First-principles data

At the DFT-PBEsol level, the (001) surface plane of α-cristobalite germania (slab thickness = 9.1 Å) shows a CBM depth below vacuum of 6.07 eV.
According to PBEsol+U, Ag-site Mn in delafossite AgRhO2 (R-3m, rhombohedral) (doped with 14.3% manganese) (remark: doubtful: the moment doesn't fit the electron count, so bands are partly filled on this k-mesh) has a net magnetic moment of the simulation cell (spin only) of 4.444 μ_B and a maximum spin magnetic moment on a single atom of 4.455 μ_B.
According to DFT (LDA), the (100) surface plane of ordered Ta0.5Nb0.5N (Imm2, orthorhombic) (slab thickness = 7.2 Å) (remark: doubtful: it includes the strain energy of another functional's geometry) has a surface energy σ of 4.00 J m⁻².
According to SevenNet-l3i5 (machine-learned potential), a neutral Ta-site vacancy in TaNbVN3 (tantalum niobium vanadium nitride) (P3m1, trigonal) (24-atom simulation cell, with respect to the elemental phases) has a formation energy of 2.53 eV.
At the r2SCAN0 level, a neutral Zn vacancy (site 1 of 4) in Zn4Si3GeN8 (P1) (32-atom cell) shows a theoretical largest eigenvalue gap in the neighborhood of the Fermi level of 2.555 eV, a theoretical energy of the lowest unoccupied state relative to the highest occupied state of 1.927 eV, a net magnetic moment of the simulation cell (spin only) of 2 μ_B and a maximum spin magnetic moment on a single atom of 0.584 μ_B.
According to SevenNet-0 (machine-learned potential), ilmenite CdSnO3 (R-3) has a C44 of 27.96 GPa, a ν (Hill average) of 0.365, a polycrystalline P-wave velocity of 5.213 km/s, a S-wave velocity of the polycrystalline material of 2.404 km/s and an elastic Debye temperature θD of 337.8 K. In experiments on CdSnO3 (perovskite structure, Pnma), the longitudinal speed of sound is 6.33 km/s (polycrystal) and the transverse speed of sound is 3.38 km/s (polycrystal).
According to DFT-PBEsol, the (11-20) surface plane of In4NPAs2 (R3m, rhombohedral) (slab thickness = 10.2 Å) has a surface energy σ of 0.39 J m⁻².
According to HSEsol, Cu substituting for Mg (site 2 of 2) in MgZn2O3 (P3m1) (1 in 6) has a theoretical energy of the lowest unoccupied state relative to the highest occupied state of 2.618 eV, a net magnetic moment of the simulation cell (spin only) of 1 μ_B and a maximum spin magnetic moment on a single atom of 0.772 μ_B.
According to DFT-r2SCAN, the (001) surface plane of high-temperature clinoenstatite (magnesium metasilicate) (C2/c, monoclinic) (slab thickness = 9.8 Å) has a VBM depth below vacuum of 6.46 eV.
At the DFT-PBEsol level, the (100) surface of Ga5P2As2Sb (I-4m2) (4.0 Å film) shows a surface energy σ of 0.57 J m⁻².
At the DFT-PBE level, a neutral In vacancy (site 1 of 2) in In2Ga3Sb5 (P1) (30-atom cell, from the pure elements) (remark: doubtful) shows a formation energy of 1.77 eV.
According to DFT-PBEsol, the (001) surface plane of FeSi-type PtAl (slab thickness = 4.9 Å) has a vacuum work function of 4.67 eV.
At the DFT-PBEsol level, the (010) surface plane of CoNiGe2 (cobalt nickel germanide) (Pmc2_1, orthorhombic) (slab thickness = 17.6 Å) shows a surface energy σ of 2.11 J m⁻².
According to DFT-r2SCAN, iron thiogallate (P-3m1, trigonal) (remark: doubtful: it includes the strain energy of another functional's geometry) has a ΔEf of -0.73 eV/atom.
At the DFT-PBE level, SiO2 (I-4) shows a cell length a of 8.841 Å and a lattice parameter c of 5.061 Å.
According to PBE+D3, neutral Al on the Ga site (next to 4 As) in Ga5AlP2As4 (R3, rhombohedral) (24-atom simulation cell, with respect to the elemental phases) (remark: doubtful: it includes the strain energy of another functional's geometry) has a formation energy of -0.26 eV.
According to DFT-PBEsol, the In-Sn compound InSn (P6_3/mmc, hexagonal) (remark: doubtful) has an average DOS within approximately ±0.2 eV of the Fermi level of 0.587 states/eV per atom and a mean carrier speed at the Fermi energy of 10.23 10⁵ m/s.
At the DFT-PBEsol level, a neutral Pt-on-Ni antisite in Fe6PtNi (P4/mmm) (32-atom cell) shows an average displacement of first-nearest-neighbor atoms away from the defect site of 0.067 Å and a maximum atomic displacement in the host lattice of 0.068 Å.
According to PET-OMat-S (machine-learned potential), AlIn2As3 (Cmc21) has a mean atomic volume of 27.4 Å³ per atom.
At the PBE0@PBE level, the (11-20) surface plane of ordered Ge0.25Si0.75 (R3m, rhombohedral) (7.8 Å thick hydrogen-passivated film) shows a theoretical VBM–CBM gap of 2.47 eV.
According to HSE06@PBE, ordered MgS0.5Se0.5 (P3m1, trigonal) has a theoretical direct gap Eg,dir of 3.677 eV.
According to rev-vdW-DF2, a neutral Se-site vacancy (next to 2 Mo and 1 W) in NbW2MoSe8 (niobium tungsten molybdenum selenide) (Pmm2, orthorhombic) (24-atom simulation cell, with respect to the elemental phases) has a formation energy of 3.22 eV.
At the vdW-DF-C09 level, the (100) surface plane of LaFeSi (lanthanum iron silicide) (P4/nmm, tetragonal) (slab thickness = 4.0 Å) shows an average DOS within approximately ±0.2 eV of the Fermi level of 0.426 states/eV per atom, a spin polarisation near the Fermi level of -42.93 % and a maximum spin magnetic moment on a single atom of 1.197 μ_B.
According to DFT-PBEsol, B2 AlPd (Pm-3m) has a mean atomic volume of 14.1 Å³ per atom.
At the PBE+D3(BJ) level, a neutral Mo-site vacancy (next to 6 S) in ordered MoS1.5Se0.5 (P3m1, trigonal) (24-atom simulation cell, with respect to the elemental phases) shows a formation energy of 6.89 eV.
At the DFT-PBEsol level, bismuth sulfoiodide (Pnma, orthorhombic) (remark: doubtful: it relaxed to a cell whose proportions differ from the given one's by over 8%) shows a theoretical VBM–CBM gap of 1.63 eV. In the lab, it shows a band gap of 1.59 eV.
At the DFT-r2SCAN level, NbMo3C2N2 (P3m1, trigonal) shows a cell length a of 2.902 Å and a lattice parameter c of 11.45 Å.
At the DFT-PBEsol level, SnGeSi2O8 (Pm, monoclinic) shows a static εr of 12.5.
According to HSE06@PBE, SnGe2Te3 (Cm, monoclinic) has a theoretical VBM–CBM gap of 0.43 eV.
At the PET-MAD-S 1.6 (machine-learned potential) level, a neutral Ge-site vacancy (site 3 of 7) in ordered Ge0.7Si0.3 (Cm, monoclinic) (germanium-rich, 30 atoms/cell) shows a formation energy of 3.66 eV.
At the DFT-HSE06 level, PbCl2-type ytterbium dihydride (remark: 4f levels left out) shows a theoretical direct gap Eg,dir of 5.032 eV.
At the DFT-PBEsol level, ordered Zr0.5Ti0.5Si2 (C2/m, monoclinic) shows a mean atomic volume of 15.2 Å³ per atom.